Simulation summary

When Ca (phase not stated) is measured, the band gap is 0 eV (metallic, no gap). When hcp Ca (P63/mmc) is calculated with PBEsol, the theoretical energy band gap is 0.00 eV.
We ran PBE on the ZnLi$_2$Ge (110) surface (F$\bar{4}$3m, #216) (10.8-Å-thick slab) and found that its theoretical energy band gap is 0.00 eV.
When Ba0.5Sr0.5TiO3 (alloy, Pm-3m) is measured, the optical gap is 3.05 eV (film, spin-coated at 5500 rpm on Si(100), annealed 850 C, reflectance Tauc plot). We ran HSE06 on ordered Ba$_{0.5}$Sr$_{0.5}$TiO$_3$ (P4/mmm, #123) and found that its theoretical energy band gap is 3.19 eV.
When a sheet of GeScSbSe$_4$ (R3m, #160) (2-layer) is calculated with vdW-DF-cx, the theoretical energy band gap is 0.00 eV.
In the lab, SiC (P63mc) shows a band gap of 3.26 eV (4H polytype). When 4H-SiC is calculated with HSE06, the theoretical energy band gap is 3.19 eV.
Experimentally, bulk BaF2 (Fm-3m) has a band gap of 10.6 eV (probably a direct gap, at 298 K, by two-photon absorption). We ran LDA on the cubic BaF$_2$ (111) surface (Fm$\bar{3}$m, #225) (7.2-Å-thick slab) and found that its theoretical energy band gap is 6.04 eV.
When ordered Rb$_{0.5}$K$_{0.5}$ZnF$_3$ (Fm$\bar{3}$m, #225) is calculated with PW91, the theoretical energy band gap is 3.72 eV.
Measurements on In0.75Al0.25P (alloy, P63mc) find a band gap of 2.05 eV (nanostructure, 300 K, cathodoluminescence). We ran HSE06@PBE on ordered In$_{0.75}$Al$_{0.25}$P (P3m1, #156) and found that its theoretical energy band gap is 1.86 eV.
We ran HSE06@PBE on a sheet of orthorhombic TlF (Pbcm) (3 layers) and found that its theoretical energy band gap is 3.98 eV.
We ran PBE0@PBE on the matlockite-type BaFCl (100) surface (8.7-Å-thick slab) and found that its theoretical energy band gap is 7.02 eV.
In experiments on TiMgO3 (R-3), the band gap is 3.7 eV (geikielite). When ilmenite-type TiMgO$_3$ is calculated with LDA, the theoretical energy band gap is 3.65 eV.
In the lab, Ga0.8Al0.2N (alloy, P63mc) shows a band gap of 3.81 eV (film, photoluminescence peak). We ran HSE06@PBE on the ordered Ga$_{0.8}$Al$_{0.2}$N (100) surface (I$\bar{4}$, #82) (10.6-Å-thick slab) and found that its theoretical energy band gap is 0.59 eV.
When ordered W$_{0.75}$Mo$_{0.25}$SSe (Pm, #6) is calculated with r²SCAN+D3(BJ), the theoretical energy band gap is 0.92 eV.
When the ordered GaP$_{0.8}$Sb$_{0.2}$ (100) surface (Imm2, #44) (8.0-Å-thick slab) is calculated with HSE06@PBE, the theoretical energy band gap is 1.79 eV.
Experiment gives bulk ZrO2 (tetragonal, P42/nmc) a band gap of 5.8 eV. We ran HSE06@PBE on the (100) surface of ZrO2 (P42/nmc) (7.1 Å film) and found that its theoretical energy band gap is 5.30 eV.
As measured, bulk GaP0.5As0.5 (alloy, F-43m) has a band gap of 2.05 eV. When the (100) surface of Ga2PAs (Pmn21) (5.9 Å film) is calculated with HSE06@PBE, the theoretical energy band gap is 1.62 eV.
When ordered Sn$_{0.5}$Ge$_{0.5}$Se$_2$ (C2/m, #12) is calculated with PBEsol+D3(BJ), the theoretical energy band gap is 0.00 eV.
When Cd2Zn2SeTe3 (R3m) is calculated with PBE, the theoretical energy band gap is 0.43 eV.
Experimentally, bulk SiO2 (P42/mnm) has an optical gap of 8.75 eV (single crystal, 290 K, optical absorption threshold). When the (110) face of stishovite (SiO$_2$) (8.9-Å-thick slab) is calculated with PBE+D3, the theoretical energy band gap is 3.36 eV.
When the Re$_3$N (11$\bar{2}$0) surface (P$\bar{6}$m2, #187) (8.4-Å-thick slab) is calculated with LDA, the theoretical energy band gap is 0.00 eV.
In experiments on AlPO4 (phase not stated), the optical gap is 8.1 eV. We ran r²SCAN0 on AlPO$_4$ (I$\bar{4}$, #82) and found that its theoretical energy band gap is 8.66 eV.
We ran PBEsol on the Cd$_3$Au (111) surface (Pm$\bar{3}$m, #221) (9.8-Å-thick slab) and found that its theoretical energy band gap is 0.00 eV.
When the (010) surface of ZrTiC2 (Pmmn) (4.8 Å film) is calculated with LDA, the theoretical energy band gap is 0.00 eV.
When the ordered Zr$_{0.5}$Ti$_{0.5}$N (001) surface (Pmmn, #59) (12.4-Å-thick slab) is calculated with r²SCAN+rVV10, the theoretical energy band gap is 0.00 eV.
When ordered Sb$_2$Se$_{0.25}$S$_{0.25}$Te$_{2.5}$ (P$\bar{1}$, #2) is calculated with HSE06 (remark: doubtful: the step to a band edge, which was taken from another method's bands, may not hold here), the theoretical energy band gap is 0.00 eV.
When Bi2InSbTeSe5 (Cm) is calculated with PBE+D3(BJ), the theoretical energy band gap is 0.34 eV.
We ran PBEsol on the (010) surface of PdPt2Co3O6 (C2/m) (8.4 Å film) and found that its theoretical energy band gap is 0.00 eV.
As measured, Mo0.5W0.5Se2 (monolayer, P63/mmc) has an optical gap of 1.65 eV (monolayer, 12 K, photoluminescence). We ran HSE06@PBE on WMoSe4 (Pmma) and found that its theoretical energy band gap is 1.21 eV.
When the YNa$_3$Cl$_6$ (11$\bar{2}$0) surface (R$\bar{3}$, #148) (10.5-Å-thick slab) is calculated with r²SCAN, the theoretical energy band gap is 5.03 eV.
We ran LDA on a sheet of ordered PtS$_{0.5}$Se$_{1.5}$ (Pm, #6) (1 layer thick) and found that its theoretical energy band gap is 1.34 eV.
When In2TeSe (Pmn21) is calculated with TPSS, the theoretical energy band gap is 0.73 eV.
When bulk GeO2 (rutile, P42/mnm) is measured, the optical gap is 5.35 eV (direct-allowed transition). When the GeO$_2$ (001) surface (I4$_1$/amd, #141) (11.4-Å-thick slab) is calculated with PBE+D3(BJ), the theoretical energy band gap is 0.00 eV.